{"compound": "In1 La2 O6 Sc1", "space_group": "C2/m", "method": "r2SCAN+rVV10", "mean atomic volume [Å^3/atom]": 14}
{"compound": "Mo3 Ti5", "space_group": "P4/mmm", "method": "EAM (force field)", "mean atomic volume [Å^3/atom]": 17}
{"compound": "F8 Hf1 Sn2", "space_group": "C2/m", "method": "rev-vdW-DF2", "mean atomic volume [Å^3/atom]": 17}
{"compound": "C2 Cr3 N3 Ta2", "space_group": "P3m1", "system": "-1.5% biaxial strain in the (0001) plane", "method": "SCAN+rVV10", "mean atomic volume [Å^3/atom]": 9}
{"compound": "CoAg2Ni6Cu6", "space_group": "Fmm2", "method": "EAM (force field)", "mean atomic volume [Å^3/atom]": 12}
{"compound": "anti-CdI2-type Ti2O", "space_group": "P-3m1", "method": "LDA", "mean atomic volume [Å^3/atom]": 12}
{"compound": "Bi2 O2 Se3 Sr2", "space_group": "C2/m", "method": "HSE06", "mean atomic volume [Å^3/atom]": 25, "experimental value": "Bi2 O2 Se3 Sr2 (P21/c): volume = 24.33 Å³/atom (295 K, diffraction)"}
{"compound": "TiPtAl", "space_group": "P63/mmc", "method": "LDA", "mean atomic volume [Å^3/atom]": 15}
{"compound": "Al3 Ti2 W1", "space_group": "Amm2", "system": "+1.2% uniaxial strain along [001]", "method": "PBEsol", "mean atomic volume [Å^3/atom]": 15}
{"compound": "F1 I1 Te1 Zr1", "space_group": "R3m", "system": "R3m order with 40% unlike pairs", "method": "r2SCAN+D3(BJ)", "mean atomic volume [Å^3/atom]": 25}
{"compound": "paraelectric barium aluminate", "system": "+1.2% biaxial strain in the (0001) plane", "method": "optPBE-vdW", "mean atomic volume [Å^3/atom]": 16, "experimental value": "unstrained BaAl2O4 (P6322): volume = 14.82 Å³/atom (diffraction)"}
{"compound": "Au2 K1 P1", "space_group": "I-42d", "system": "+0.75% biaxial strain in the (001) plane", "method": "PBEsol", "mean atomic volume [Å^3/atom]": 30}
{"compound": "Ga2 Sc1 Se6 Y3", "space_group": "Cm", "method": "PBEsol", "mean atomic volume [Å^3/atom]": 23}
{"compound": "lanthanum oxybromide (LaOBr)", "space_group": "P4/nmm", "method": "r2SCAN+D3(BJ)", "mean atomic volume [Å^3/atom]": 21, "experimental value": "volume = 21.07 Å³/atom (diffraction)"}
{"compound": "Zr4GaB", "space_group": "P4/mcc", "method": "PET-OMat-S (machine-learned potential)", "mean atomic volume [Å^3/atom]": 18}
{"compound": "Hg2 Se6 Sn1 Zn3", "space_group": "C2", "method": "PBEsol", "mean atomic volume [Å^3/atom]": 21}